Calculated properties

HISS predicts that the intermetallic Sc3RhIn3Sn2 (10-10) surface (space group P-62m) (12.7 Å thick film) has a calculated bandgap of 0.00 eV.
PBEsol+DMFT gives intermetallic Ta10IrPd (space group P-1) a calculated bandgap of 0.00 eV.
HISS predicts that the intermetallic Rh5CuAl4 (1 1 0) surface (space group P4/mmm) (4.2 Å thick film) has a calculated bandgap of 0.00 eV.
HSE06+D3 gives Bi6Se4S2Te3 (space group Cm) a calculated bandgap of 1.55 eV.
PBEsol predicts that the intermetallic YAu3Ga2 (0 0 1) surface (space group C2/m) (12.7 Å thick film) has a calculated bandgap of 0.00 eV.
HSE06 predicts that the SrSnTeO6 (11-20) surface (space group P312) (10.7 Å thick film) has a calculated bandgap of 3.52 eV.
LDA gives TaSn2S4Se2 (space group Cm) a calculated bandgap of 0.00 eV.
v2-sregTM gives the Bi2AsTe (10-10) surface (space group R-3m) (3.9 Å thick film) a calculated bandgap of 0.00 eV.
HSE06 predicts that the (1 0 0) surface of calcium rhodium gallium silicide CaRh2GaSi (space group I4mm) (4.1 Å thick film) has a calculated bandgap of 0.00 eV.
PBEsol predicts that the intermetallic V2RhPt3 (1 1 0) surface (space group Pmm2) (4.4 Å thick film) has a calculated bandgap of 0.00 eV.
PBEsol+DMFT gives intermetallic ZrRuIr2 (space group P4/mmm) a calculated bandgap of 0.00 eV.
r2SCAN gives the In2MnTeO8 (1 0 0) surface (space group Cmmm) (9.9 Å thick film) a calculated bandgap of 0.00 eV.
PBEsol gives a (010)-cut slab of francium lithium arsenide FrLi2As (around 14 Å in thickness, indices relative to the ordered structure's axes, outermost Li exchanged for In) a calculated bandgap of 0.55 eV.
HISS predicts that intermetallic Fe4ZnGa (space group C2/m) has a calculated bandgap of 0.00 eV.
N12 predicts that the intermetallic PtAuSn4 (1 0 1) surface (space group P4/mmm) (3.8 Å thick film) has a calculated bandgap of 0.00 eV.
PBEsol gives the (010) surface of LaCo2Zn5 (space group Immm) (10.8 Å film) a calculated bandgap of 0.00 eV.
HSE06 predicts that the intermetallic Sr4Sn2Bi5 (0 0 1) surface (space group P2/m) (9.9 Å thick film) has a calculated bandgap of 0.00 eV.
HSE06 predicts that the (001) surface of Pd6Au5In (space group Immm) (6.2 Å film) has a calculated bandgap of 0.00 eV.
HISS+SOC predicts that the potassium lanthanum fluoride K3LaF6 (space group C2/m) has a calculated bandgap of 8.90 eV.
r2SCAN predicts that the (100) surface of ScFeC2 (space group P4/nmm) (6.6 Å film) has a calculated bandgap of 0.00 eV.
r2SCAN predicts that CdZnSe2 (space group R3m) has a calculated bandgap of 1.17 eV. Measurements on CdZnSe2 (alloy, F-43m) find a band gap of 2.1 eV (experimental value quoted from Adachi's 2009 compilation).
r2SCAN gives RbIO2F2 (rubidium difluoroiodate) (space group Pca2_1) a calculated bandgap of 4.75 eV.
HSEsol gives the perovskite YRuO3 (0 0 1) surface (5.1 Å thick film) a calculated bandgap of 1.66 eV. Experimentally, bulk YRuO3 (Pnma) has a band gap of 0.07 eV (temperature dependence of resistivity).
PBEsol gives the (1 0 0) surface of hafnium tungsten oxide HfWO4 (space group P4/nmm) (3.5 Å thick film) a calculated bandgap of 0.19 eV.
HSE06 predicts that the (1 0 1) surface of titanium chromium germanide Ti4CrGe3 (space group I4/mcm) (8.8 Å thick film) has a calculated bandgap of 0.00 eV.
v2-sregTM gives the barium titanium selenide Ba2TiSe4 (space group I4/mmm) (remark: doubtful: the cell's symmetry or starting geometry may have kept it from a lower structure) a calculated bandgap of 0.00 eV.
HISS gives intermetallic Nb6Mo5Mn (space group Immm) a calculated bandgap of 0.00 eV.
HISS gives the (1 0 0) surface of strontium magnesium zinc fluoride SrMgZn2F8 (space group Cmmm) (10.1 Å thick film) a calculated bandgap of 7.06 eV.
optB88-vdW predicts that the intermetallic WRu2Zn (1 1 0) surface (space group P4/mmm) (6.5 Å thick film) has a calculated bandgap of 0.00 eV.
r2SCAN+D3(BJ) predicts that a two-dimensional crystal of In2SeS (space group Pmn2_1) (3L) has a calculated bandgap of 1.43 eV.
HSE06 predicts that Y3PSb2 (space group C2/m) has a calculated bandgap of 0.00 eV.
HSEsol gives a sheet of YFBr2 (space group Immm) (3 layers) a calculated bandgap of 4.86 eV.